Computed values

When cadmium monoxide [R3m, #160] is calculated with PBEsol, the average volume per atom is 16.3 Å³/atom. In the lab, CdO (Fm-3m) shows a volume of 12.95 Å³/atom (diffraction).

We ran r²SCAN+D3(BJ) on TiTeS₂ [Pmn2₁, #31] and found that its average volume per atom is 21.0 Å³/atom.

We ran PBEsol on PdCu₄Sb [F4̄3m, #216] and found that its E_form is -0.04 eV per atom.

When WMnMoAl [F-43m] is calculated with MACE-MPA-0 (machine-learned potential), the G_VRH is 78.37 GPa, the Young's modulus (Voigt–Reuss–Hill average) is 206.4 GPa, the single-crystal elastic constant C11 is 269.9 GPa, the single-crystal elastic constant C12 is 146.6 GPa, the single-crystal elastic constant C44 is 91.99 GPa and the Poisson's ratio (Hill) is 0.317.

We ran HSE06 on Mg3BN3 [P63/mmc] (+0.75% biaxial strain in the (0001) plane) and found that its average volume per atom is 12.5 Å³/atom. As measured, unstrained Mg3BN3 (P63/mmc) has a volume of 12.46 Å³/atom (diffraction).

We ran PET-MAD-S 1.6 (machine-learned potential) on BaAl₂GaSi [I4mm, #107] (remark: doubtful: the cell and its end members may not have kept one structure) and found that its excess enthalpy over a mechanical mixture of I4mm BaGa₃Si and I4mm BaAl₃Si is -37.31 meV atom⁻¹.

When InGaAl₄N₆ [P3m1, #156] is calculated with PBEsol, the hole eff. mass (directional harmonic avg.) is 0.764 m₀, the G_VRH is 98.04 GPa, the Young's modulus (Voigt–Reuss–Hill average) is 249.8 GPa, the single-crystal elastic constant C11 is 326.3 GPa and the single-crystal elastic constant C12 is 122.2 GPa.

We ran GAM on HfTi₂ [P6̄2m, #189] (at the lattice parameters of HfZr₂) and found that its density of states N(E) averaged over approximately E_F ± 0.2 eV is 1.340 states/eV per atom.

When ZrPt6Al [P4/mmm] is calculated with WC (remark: doubtful: it includes the strain energy of another functional's geometry), the E_form is -0.89 eV per atom.

We ran r2SCAN on Al5Bi2As2Sb [R3m] (remark: without LO-TO splitting) and found that its maximum zone-center phonon frequency (no LO-TO splitting) is 360 cm-1.

We ran HSE06 on SiGe [P21] (-3% uniaxial strain along [100]) and found that its calculated E_g is 1.27 eV. In experiments on Si0.5Ge0.5 (alloy, amorphous), the optical gap is 1.43 eV (film, hydrogenated a-Si,Ge:H, about 50 at.% Ge, magnetron sputtered, Tauc plot).

We ran PBE0 on Cu₂NiSiO₄ [P2/m, #10] (-1.6% axial strain in the [001] direction) and found that its average volume per atom is 10.0 Å³/atom.

We ran SevenNet-0 (machine-learned potential) on LaTaO4 [Cmc21] and found that its average volume per atom is 14.1 Å³/atom. In the lab, it shows a volume of 13.61 Å³/atom (diffraction).

We ran r2SCAN on tetragonal strontium acetylide [I4/mmm, #139] (-4.5% isotropic strain within the (001) plane) and found that its average volume per atom is 17.6 Å³/atom. Experimentally, unstrained SrC2 (I4/mmm) has a volume of 19.09 Å³/atom (diffraction).

When V2MoRh [Fm-3m] is calculated with PBEsol, the bulk modulus is 251 GPa.

We ran r²SCAN+D3(BJ)-ATM on γ-Ge3N4 [Fd-3m] (+3% uniaxial strain along [111]) and found that its calculated minimum direct band gap is 2.295 eV.